First-principles data

Cs3GaSe3 in P21/c was studied in HSE06, where its calculated E_g equals 3.26 eV.
Within HSE06, SrNi2V2O8 in I41cd is found to have a calculated E_g of 4.31 eV.
Ti2Pd2Sn in R-3m was studied in r²SCAN, where its calculated E_g equals 0.00 eV.
Within HSE06, LiLuCu2As2 in P-3m1 is found to have a calculated E_g of 0.00 eV.
Within HSE06, NaBi2Sb3O11 in Pn-3 is found to have a calculated E_g of 4.23 eV.
Within r2SCAN+rVV10, Sr5YTe6 in C2/m is found to have a calculated E_g of 0.00 eV.
SrAg2As2 in P4/nmm was studied in r²SCAN, where its calculated E_g equals 0.00 eV.
Within HSE06, TlCu2SeS2 in Cc is found to have a calculated E_g of 0.00 eV.
Within GW (G0W0@r2SCAN), palladium selenite (PdSeO3) in C2/m is found to have a calculated E_g of 2.18 eV. Experimentally, PdSeO3 (P21/m) has an optical gap of 2.71 eV (nanostructure, 2 layers, UV-vis absorption).
Within r²SCAN, AcInPuO6 in P-31c is found to have a calculated E_g of 0.87 eV.
LiMoOsAl in F-43m was studied in HSE06, where its calculated E_g equals 0.00 eV.
Within HSE06, LiPuBr3 in P21/m is found to have a calculated E_g of 1.16 eV.